{"formula": "La2Sc2In2O", "sg": "I4/mmm", "xc": "HISS", "electronic density of states near the Fermi level (within about 0.4 eV) [states/eV per atom]": 0.319}
{"formula": "Hf5VC2N4", "sg": "P3m1", "case": "neutral N vacancy (site 3 of 4), 48-atom cell, from the pure elements", "xc": "PET-OMat-S (machine-learned potential)", "ΔEf [eV]": 3.5}
{"formula": "Hf2RuAu6", "sg": "C2/m", "case": "(001) surface, 18.5 Å film", "xc": "r2SCAN+SOC", "remark": "doubtful: it includes the strain energy of another functional's geometry", "surface energy σ [J/m²]": 1.5}
{"formula": "BeCdSi2As4", "sg": "I-4", "case": "Cd-site Au, 1 in 4", "xc": "SCAN+rVV10", "substitutional energy [eV]": 0.5}
{"formula": "ordered In0.6Ga0.4N", "sg": "Imm2", "case": "neutral In-on-Ga antisite defect, 30-atom cell", "xc": "HSE06 hybrid DFT", "calculated maximum bandgap in the neighbourhood of the Fermi energy [eV]": 1.138, "calculated electronic gap between occupied and empty levels [eV]": 1.138}
{"formula": "Ru5Rh", "sg": "C2/m", "xc": "MGGAC", "electronic density of states near the Fermi level (within about 0.4 eV) [states/eV per atom]": 0.867}
{"formula": "scandium monoselenide (ScSe)", "sg": "P63/mmc", "xc": "DFT-LDA", "volume [Å³ per atom]": 19, "observed": "ScSe (Fm-3m): volume = 20.09 Å³/atom (diffraction)"}
{"formula": "FeCo3Pd2", "sg": "P-3m1", "xc": "GGA-PBEsol", "volume [Å³ per atom]": 12}